Simulation summary

chalcopyrite ZnSiAs2, titanium atom occupying a silicon lattice site, with 12.5% titanium by HSE06 => calculated widest gap near the Fermi level 1.631 eV, calculated gap between filled and empty levels 1.631 eV [observed: undoped ZnSiAs2 (chalcopyrite, I-42d): band gap 1.7 eV (298 K)]
Na2CuAs (space group Cmcm), neutral copper vacancy, cell size N_atoms = 32 by PBEsol (remark: doubtful) => calculated widest gap near the Fermi level 0.363 eV
Ga5As3Se3 (space group Pmm2), mercury atom occupying a gallium lattice site (next to 3 As and 1 Se), on 1 of 30 sublattice sites by r2SCAN+rVV10 => calculated widest gap near the Fermi level 1.013 eV, calculated gap between filled and empty levels 0.000 eV [observed: undoped Ga2.5As1.5Se1.5 (alloy, sphalerite, F-43m): band gap 1.6 eV (conductivity and Hall vs temperature)]
Sr3Bi2Se6 (space group R-3m) by HISS => calculated widest gap near the Fermi level 1.463 eV, calculated gap between filled and empty levels 1.463 eV
Ga3Al4As2Sb5 (space group P1), In substituting for Al (site 3 of 4), 1 in 8 by r2SCAN => calculated widest gap near the Fermi level 0.802 eV, calculated gap between filled and empty levels 0.802 eV
SrPbTeO6 (space group P312), neutral Sr interstitial, 27-atom cell by revPBE0+SOC => calculated widest gap near the Fermi level 2.998 eV, calculated gap between filled and empty levels 2.998 eV
Cr2TiO4 (space group Fddd), neutral chromium-on-titanium antisite defect, cell size N_atoms = 28 by r2SCAN => calculated widest gap near the Fermi level 0.823 eV, calculated gap between filled and empty levels 0.823 eV
KZnSb (space group P-6m2), Li substituting for Zn, 1 in 8 by HSE06 (remark: doubtful) => calculated widest gap near the Fermi level 1.144 eV, net spin moment of the cell 0.000 μB, largest spin moment on one atom 0.000 μB
SrTl2SnCl6 (space group R3), Br substituting for Cl (site 2 of 2), 1 in 18 by sX-LDA => calculated widest gap near the Fermi level 3.866 eV, calculated gap between filled and empty levels 3.866 eV
Cd4Hg2Se5Te (space group Cm), neutral cadmium vacancy (site 2 of 4), cell size N_atoms = 36 by HSE06 (remark: doubtful: the run may have ended in a false, metastable or unconverged electronic or spin state) => calculated widest gap near the Fermi level 0.887 eV, calculated gap between filled and empty levels 0.000 eV
InAl3PAs3 (space group R3m), Ti substituting for In, 1 in 4 by RS-DDH => calculated widest gap near the Fermi level 0.860 eV, calculated gap between filled and empty levels 0.000 eV, net spin moment of the cell 1 μB, largest spin moment on one atom 0.781 μB
BeZnTe2 (space group Cm), aluminum atom occupying a zinc lattice site (site 2 of 2), on 1 of 8 sublattice sites by HSE06 => calculated widest gap near the Fermi level 2.306 eV, calculated gap between filled and empty levels 0.000 eV
MgAl2TiO6 (space group R3), sulfur atom occupying an oxygen lattice site (site 1 of 2), on 1 of 24 sublattice sites by RS-DDH => calculated widest gap near the Fermi level 4.797 eV, calculated gap between filled and empty levels 4.797 eV
Sr2ZnO3 (space group Pnma), Cd substituting for Zn, 1 in 8 by r2SCANh+SOC => calculated widest gap near the Fermi level 3.971 eV, calculated gap between filled and empty levels 3.971 eV
Ba2Bi2Se5 (space group P-3m1), arsenic atom occupying a selenium lattice site (next to 3 Bi), on 1 of 20 sublattice sites by r2SCAN+D3(BJ) => calculated widest gap near the Fermi level 0.241 eV, calculated gap between filled and empty levels 0.223 eV
CaFeOSe (space group P21) by HISS => calculated widest gap near the Fermi level 3.837 eV, calculated gap between filled and empty levels 3.837 eV, largest spin moment on one atom 3.360 μB [observed: CaFeOSe (Cmc21): ordered moment 3.52 μB (for Fe, 5 K, powder neutron diffraction); CaFeOSe (orthorhombic layered, corner-shared FeSe2O2 tetrahedra, Pnma): band gap 1.83 eV (single crystal, 300 K, single-crystal optical absorption)]
chalcopyrite AgInSe2 (space group I-42d), Ni substituting for Ag, 1 in 8 by HSE06 => calculated widest gap near the Fermi level 0.671 eV, calculated gap between filled and empty levels 0.671 eV, net spin moment of the cell 1 μB, largest spin moment on one atom 0.937 μB [observed: undoped AgInSe2 (chalcopyrite, I-42d): band gap 1.25 eV]
Ga2Al4N3P3 (space group Cm), neutral phosphorus-on-gallium antisite defect (4-fold site), cell size N_atoms = 24 by r2SCAN+D3(BJ) => calculated widest gap near the Fermi level 0.388 eV, calculated gap between filled and empty levels 0.388 eV
HfSn2S3Se3, lead atom occupying a tin lattice site (next to 4 S and 2 Se) in a sheet, with 16.7% lead by HISS => calculated widest gap near the Fermi level 1.399 eV, calculated gap between filled and empty levels 1.399 eV
K2NiF4-type Ba2ZrO4, gadolinium atom occupying a barium lattice site, on 1 of 10 sublattice sites by HSE06 => calculated widest gap near the Fermi level 4.415 eV, calculated gap between filled and empty levels 0.000 eV
MgGeP2 (space group I-42d), Ta substituting for Mg, 25% Ta by r2SCAN => calculated widest gap near the Fermi level 0.525 eV, calculated gap between filled and empty levels 0.000 eV [observed: undoped MgGeP2 (sphalerite, F-43m): band gap 2.0 eV]
La2PoH4 (space group R-3m), neutral Po vacancy, 49-atom cell by HSE06 => calculated widest gap near the Fermi level 1.493 eV, calculated gap between filled and empty levels 0.668 eV
stannite Cu2ZnGeSe4, gold atom occupying a germanium lattice site, on 1 of 4 sublattice sites by HSE06 (remark: doubtful: a missing or small moment may come from starting with too little spin, or none) => calculated widest gap near the Fermi level 0.376 eV, calculated gap between filled and empty levels 0.000 eV [observed: undoped Cu2ZnGeSe4 (phase not stated): band gap 1.57 eV (300 K, direct, average or recommended value)]
Ge2BiSb3Te8 (space group Cm), mercury atom occupying an antimony lattice site (site 2 of 3), on 1 of 9 sublattice sites by HSE06 => calculated widest gap near the Fermi level 0.320 eV, calculated gap between filled and empty levels 0.000 eV
Sc7AlN8 (space group Pmmm) by r2SCAN => calculated widest gap near the Fermi level 0.454 eV, calculated gap between filled and empty levels 0.454 eV
BaAl4S7 (space group Pmn21), phosphorus atom occupying a sulfur lattice site (site 3 of 4), on 1 of 14 sublattice sites by PBEsol (remark: doubtful) => calculated widest gap near the Fermi level 1.640 eV
BeCdSn2As4 (space group I-4) by DD-RSH-CAM => calculated widest gap near the Fermi level 0.740 eV, calculated gap between filled and empty levels 0.740 eV
ZnSiO3 (space group Ibam), manganese atom occupying a zinc lattice site, on 1 of 8 sublattice sites by DD-r2SCANH => calculated widest gap near the Fermi level 6.817 eV, calculated gap between filled and empty levels 6.817 eV, net spin moment of the cell 5 μB, largest spin moment on one atom 4.338 μB
SrB2S4 (space group P2/m), Te substituting for S (site 2 of 2), 1 in 16 by HSE06 => calculated widest gap near the Fermi level 2.759 eV, calculated gap between filled and empty levels 2.759 eV
CuH3NCl (space group I213) by sX-LDA => calculated widest gap near the Fermi level 3.750 eV, calculated gap between filled and empty levels 3.750 eV
Al5As2Sb3 (space group Cm), P substituting for Sb (site 2 of 2), 1 in 9 by r2SCAN => calculated widest gap near the Fermi level 1.258 eV, calculated gap between filled and empty levels 1.258 eV
Sn2GeSi3N8 (space group Cm), carbon atom occupying a nitrogen lattice site (site 1 of 6), on 1 of 16 sublattice sites by PBEsol+D3(BJ) => calculated widest gap near the Fermi level 0.925 eV, calculated gap between filled and empty levels 0.000 eV